First-principles data

compound & space group & case & method & result & measured \\
\hline
CdScLaLi & F-43m, #216 & - & vdW-DF2 & N(E) within ~0.2 eV of EF 1.490 states/eV per atom; ⟨vF⟩ 2.110 10⁵ m/s & - \\
Cd3PdIr2 & Cmmm, #65 & - & LDA & N(E) within ~0.2 eV of EF 0.570 states/eV per atom & - \\
Ge6SiC & P3m1 & +0.75% biaxial strain in the (0001) plane & r2SCAN & N(E) within ~0.2 eV of EF 0.058 states/eV per atom; E(ε) − E(0) 1.356 meV per atom; avg. in-plane stress (+ = tension) 1.446 GPa & - \\
LaAl2SiSn & P3m1, #156 & - & HSE06 & N(E) within ~0.2 eV of EF 0.335 states/eV per atom & - \\
L21 AlCo2Ti & - & uniaxial [110] strain of +2% & PBEsol & N(E) within ~0.2 eV of EF 0.497 states/eV per atom; ⟨vF⟩ 2.905 10⁵ m/s; spin polarization near the Fermi level 57.49 %; largest on-site spin moment 0.577 μB; E(ε) − E(0) 4.018 meV per atom; σ (uniaxial, tension positive) 5.435 GPa & unstrained AlCo2Ti (Fm-3m): ordered moment 0.35 μB (for Co) \\
BeCu2PbSe4 & I-42m & on the lattice of BeCu2GeSe4 & MS-PBEl & N(E) within ~0.2 eV of EF 0.262 states/eV per atom & - \\
AlGa2As3 & P-3m1, #164 & cell parameters taken from In2AlAs3 & rSCAN & N(E) within ~0.2 eV of EF 0.561 states/eV per atom & - \\
SnAuPd & F-43m, #216 & - & GAM & N(E) within ~0.2 eV of EF 0.501 states/eV per atom; ⟨vF⟩ 8.515 10⁵ m/s; direction-averaged Drude plasma frequency 6.546 eV; ρ × λ (directional average) 9.992 10⁻¹⁶ Ω m² & - \\
OsOI2 & Immm, #71 & - & LDA & N(E) within ~0.2 eV of EF 0.387 states/eV per atom; ⟨vF⟩ 5.766 10⁵ m/s & - \\
Ga2ScLa & Fm-3m, #225 & - & LDA & N(E) within ~0.2 eV of EF 0.497 states/eV per atom; ⟨vF⟩ 4.160 10⁵ m/s & - \\
MoRu3 & P63/mmc & - & LDA & N(E) within ~0.2 eV of EF 0.924 states/eV per atom & - \\
Ga2NAs & P3m1, #156 & biaxially strained by +1% in the (0001) plane, cell otherwise fixed & HSE06 & N(E) within ~0.2 eV of EF 0.093 states/eV per atom; E(ε) − E(0) 2.378 meV per atom; avg. in-plane stress (+ = tension) 2.244 GPa & - \\
FeAuO2 & R-3m, #166 & - & r2SCAN & N(E) within ~0.2 eV of EF 0.222 states/eV per atom; ⟨vF⟩ 1.704 10⁵ m/s; spin polarization near the Fermi level -50.59 %; largest on-site spin moment 4.038 μB & - \\
Ga3InNAs3 & Pm, #6 & under biaxial strain of +2% in the (010) plane & PBEsol & N(E) within ~0.2 eV of EF 0.082 states/eV per atom; E(ε) − E(0) 8.169 meV per atom; avg. in-plane stress (+ = tension) 3.098 GPa & - \\
Ag3AuTi2 & P4mm, #99 & - & r2SCAN & N(E) within ~0.2 eV of EF 0.465 states/eV per atom; spin polarization near the Fermi level 35.68 %; largest on-site spin moment 0.633 μB & - \\
Ti2RuHfN2 & Pm, #6 & - & optB88-vdW & N(E) within ~0.2 eV of EF 0.541 states/eV per atom & - \\
ZnPt3 & I4/mmm, #139 & cell parameters taken from Ir3Zn & LDA & N(E) within ~0.2 eV of EF 1.058 states/eV per atom; ⟨vF⟩ 2.831 10⁵ m/s & - \\
SnMo2C & P-6m2, #187 & cell parameters taken from Mo2GaC & PBEsol & N(E) within ~0.2 eV of EF 0.736 states/eV per atom; ⟨vF⟩ 4.421 10⁵ m/s; direction-averaged Drude plasma frequency 5.984 eV; ab-plane unscreened plasma frequency 6.421 eV; ωp ∥ c 4.996 eV; ρ × λ (directional average) 7.158 10⁻¹⁶ Ω m² & - \\
L12 InAg3 & - & under +3.6% shear between [110] and [001] & r²SCAN+rVV10 & N(E) within ~0.2 eV of EF 0.284 states/eV per atom; ⟨vF⟩ 12.75 10⁵ m/s; τ 1.155 GPa & - \\
Re4TiSc & F-43m, #216 & - & MS1 & N(E) within ~0.2 eV of EF 0.927 states/eV per atom & - \\
delta-HfN & - & uniaxial [111] strain of -2.4% & HISS+SOC & N(E) within ~0.2 eV of EF 0.237 states/eV per atom; ⟨vF⟩ 13.15 10⁵ m/s; E(ε) − E(0) 7.871 meV per atom; σ (uniaxial, tension positive) -9.285 GPa & - \\
GaPtZr & P6_3/mmc, #194 & uniaxial [11-20] strain of -0.75% & PBEsol & N(E) within ~0.2 eV of EF 0.561 states/eV per atom; E(ε) − E(0) 0.573 meV per atom; σ (uniaxial, tension positive) -1.699 GPa & - \\
InCo2Ta & Fm-3m, #225 & - & r2SCAN & N(E) within ~0.2 eV of EF 0.211 states/eV per atom; ⟨vF⟩ 4.906 10⁵ m/s; spin polarization near the Fermi level 90.09 %; largest on-site spin moment 1.190 μB & - \\
InPtRh2 & P4/mmm, #123 & - & LDA & N(E) within ~0.2 eV of EF 0.851 states/eV per atom; ⟨vF⟩ 3.948 10⁵ m/s & - \\
Zr2PdGe & P4/mmm & - & N12 & N(E) within ~0.2 eV of EF 0.877 states/eV per atom; ⟨vF⟩ 3.502 10⁵ m/s & - \\
Al6Zn2Cu & P-62m, #189 & - & PBEsol & N(E) within ~0.2 eV of EF 0.271 states/eV per atom & - \\
AlAgKF6 & C2, #5 & - & HSE06 & N(E) within ~0.2 eV of EF 0.548 states/eV per atom & - \\
Cu3Zn2Ge & R-3m, #166 & cell parameters taken from Mg2Cu3Ge & HSE06 & N(E) within ~0.2 eV of EF 0.272 states/eV per atom & - \\
BaIn2O2 & I41/amd & - & mTASK & N(E) within ~0.2 eV of EF 0.497 states/eV per atom & - \\
HfNb2C3 & Immm, #71 & cell parameters taken from Nb2TiC3 & LDA & N(E) within ~0.2 eV of EF 0.295 states/eV per atom & - \\
PbMoY & P4/nmm, #129 & cell parameters taken from YMoGe & LDA & N(E) within ~0.2 eV of EF 0.847 states/eV per atom & - \\
Cu2Te2Se & C2/m & on the lattice of Ag2Te2Se & LDA & N(E) within ~0.2 eV of EF 0.682 states/eV per atom & - \\